DFT results

CrTa5 (P-3m1, No. 164)
functional: BEEF-vdW
volume: 17 Å³/atom

Ni3Pd3GeSi5 (P4mm, No. 99)
functional: HSE06 hybrid DFT
volume: 13 Å³/atom

tetragonal Mn2Ca3O7
functional: DFT (PBEsol)
remark: not the ground state
volume: 11 Å³/atom
observed: Mn2Ca3O7 (Cmcm): volume 11.21 Å³/atom (diffraction)

MoW2S4Te2 (Cm, No. 8), uniaxial [010] strain of -1%
functional: r2SCAN+D3(BJ)
volume: 20 Å³/atom